Computed values

cubic Al$_4$ZrHf in F$\bar{4}$3m, cubic
functional: LDA
D(E) averaged from about 0.2 eV below to about 0.2 eV above E$_F$: 0.356 states/eV per atom

tetragonal AuMgSrSi$_2$ in I$\bar{4}$m2, tetragonal
functional: PBEsol
remark: without LO-TO splitting
highest-frequency Γ mode without LO–TO splitting: 409 cm^-1

tetragonal MnPdSrGe$_2$ in I$\bar{4}$m2, tetragonal
functional: vdW-DF
D(E) averaged from about 0.2 eV below to about 0.2 eV above E$_F$: 0.475 states/eV per atom
spin polarisation near the Fermi level: 22.88 %
maximum site-projected spin moment: 3.171 Bohr magnetons

monoclinic NiCoRh$_2$Cr$_2$ in Pm, monoclinic
functional: MS2
D(E) averaged from about 0.2 eV below to about 0.2 eV above E$_F$: 1.018 states/eV per atom

WTi2Si2C5 in R3m
functional: r²SCAN
lattice parameter along the a axis: 3.180 Å
unit-cell edge length c: 41.00 Å
ρ: 5.492 g/cc
average nearest-neighbor distance: 1.943 Å
distance from silicon to the closest atom in its first coordination shell: 1.879 Å
maximum distance from Si to its first-shell neighbors: 1.932 Å

Ga5Al3Sb5As3 in Pm
functional: mTASK
calculated E$_{gap}$: 0.42 eV

orthorhombic ZnLiSr$_2$Ba$_2$ in Amm2, orthorhombic
functional: r²SCAN
formation energy from the elements: -0.05 eV atom⁻¹

trigonal Hg$_6$Sr$_2$RaAs$_6$ in P$\bar{3}$1m, trigonal
functional: PET-MAD-S 1.6 (machine-learned potential)
polycrystalline shear modulus in the Voigt-Reuss-Hill approximation: 17.18 GPa
VRH Young's modulus: 45.75 GPa
stiffness matrix element C11: 87.44 GPa
stiffness matrix element C12: 31.17 GPa
stiffness matrix element C13: 29.33 GPa
stiffness matrix element C33: 59.84 GPa

monoclinic SrBaSb$_2$O$_6$ in Cm, monoclinic
functional: MACE-MPA-0 (machine-learned potential)
bulk modulus K: 110 GPa

trigonal YSr$_2$O$_3$ in P$\bar{3}$m1, trigonal, P3m1 chemical order, 33% hetero-pairs
functional: PBEsol
D(E) averaged from about 0.4 eV below to about 0.4 eV above E$_F$: 0.225 states/eV per atom
configurational energy relative to the ordered P$\bar{3}$m1 structure containing 33% unlike pairs: 0.000 meV atom⁻¹

rhombohedral Bi$_2$Li$_4$Ba in R$\bar{3}$m, rhombohedral
functional: PET-OMat-S (machine-learned potential)
minimum optical phonon frequency ω$_{min}$ at the Γ point (imaginary modes negative): 44.55 cm^-1

Sc4FeCo in P4/mmm
functional: r²SCAN
optical reflectivity at a wavelength of 589 nm: 48.57 %
refractive index at 589 nm: 3.447
imaginary part of the refractive index at 589 nm: 2.652
refractive index at 193 nm: 0.902
imaginary part of the refractive index at 193 nm: 1.909

hexagonal GaMo$_2$C in P$\bar{6}$m2, hexagonal, +2.25% shear, axes [1$\bar{1}$00] and [11$\bar{2}$0]
functional: CHGNet 0.3.0 (machine-learned potential)
strain energy: 0.497 meV atom⁻¹
shear stress component: 0.590 GPa

monoclinic C$_8$H$_{10}$N$_2$ in P2$_1$/c, monoclinic
functional: rVV10
minimum optical phonon frequency ω$_{min}$ at the Γ point (imaginary modes negative): 51.93 cm^-1

La2TaNbO8 in P-1
functional: PBEsol
electron effective mass: 2.42 m0

Y3ZrRh4 in P4/mmm
functional: MS-B86bl
calculated E$_{gap}$: 0.00 eV

rhombohedral In$_4$TlI$_5$ in R$\bar{3}$m, rhombohedral
functional: PBEsol0
mean atomic volume: 40.7 Å³ per atom

Bi2RuAlO6 in R-3, +0.5% biaxial strain in the (0001) plane
functional: revTPSS
net spin moment: 0.10 μB per atom

γ-Cu3Sn in Fm-3m, at 8 GPa
functional: AM05
D(E) averaged from about 0.2 eV below to about 0.2 eV above E$_F$: 0.200 states/eV per atom
average Fermi velocity: 12.81 10⁵ m/s

rhombohedral LiNaGeTeO$_6$ in R3, rhombohedral, -1% equibiaxial strain in (0001)
functional: r²SCAN
mean atomic volume: 11.3 Å³ per atom

Bi4Te4SeS in P2/m
functional: evGW@r2SCAN
calculated minimum direct band gap: 0.701 eV

rhombohedral Al$_4$InAs$_4$Sb in R3m, rhombohedral, -1% equibiaxial strain in (0001)
functional: SCAN
direction-averaged hole mass m$_h$ (harmonic mean): 0.255 m0

rhombohedral Au$_2$Cu$_2$AgPd$_3$ in R3m, rhombohedral
functional: SevenNet-0 (machine-learned potential)
stiffness matrix element C11: 178.9 GPa
stiffness matrix element C12: 129.4 GPa
stiffness matrix element C13: 94.66 GPa
stiffness matrix element C33: 190.8 GPa
stiffness matrix element C44: 13.59 GPa

trigonal KFr$_2$I$_3$ in P$\bar{3}$m1, trigonal, P3m1 chemical order, 17% hetero-pairs
functional: PBEsol
configurational energy relative to the ordered P$\bar{3}$m1 structure containing 33% unlike pairs: 0.037 meV atom⁻¹

rock-salt NbC
functional: r²SCAN
stiffness matrix element C44: 176.6 GPa
VRH Poisson's ratio: 0.228
speed of sound (longitudinal, polycrystalline): 8.781 km/s
speed of sound (shear waves, polycrystal): 5.213 km/s
Debye temperature Θ$_D$ from the average sound velocity: 762.5 K
measured: C44 = 150 GPa (rock salt, single crystal), Poisson's ratio = 0.22 (cubic, 293 K), Debye temperature = 637 K (NaCl type, 298 K, diffraction, X-ray Debye-Waller factors)

hexagonal WCoAs$_2$ in P6$_3$/mmc, hexagonal
functional: LDA
D(E) averaged from about 0.2 eV below to about 0.2 eV above E$_F$: 0.499 states/eV per atom

UNi4Al in F-43m, +1% biaxial strain in the (001) plane
functional: PBEsol
minimum optical phonon frequency ω$_{min}$ at the Γ point (imaginary modes negative): -52.19 cm^-1

MnCuCoAl in F-43m
functional: r2SCAN+rVV10
net spin moment: 1.29 μB per atom

Cs2SiF6 in Fm-3m
functional: r²SCAN
ρ: 3.863 g/cc
average nearest-neighbor distance: 2.030 Å
lattice parameter along the a axis: 8.885 Å
avg. NN distance at the Si site (6 neighbors): 1.700 Å
measured: a = 8.89 Å

monoclinic Y$_6$SiGe$_5$ in C2, monoclinic, cell parameters taken from Zr$_6$SiGe$_5$
functional: r²SCAN
average nearest-neighbor distance: 2.643 Å
avg. NN distance at the Y site (7 neighbors): 2.833 Å

Ga2AlN2P in P3m1
functional: PET-OMat-S (machine-learned potential)
formation energy from the elements: -0.47 eV atom⁻¹

Cu2CoO3 in Pmmn
functional: r²SCAN
remark: doubtful: two programs disagree under PBEsol
formation energy from the elements: -0.85 eV atom⁻¹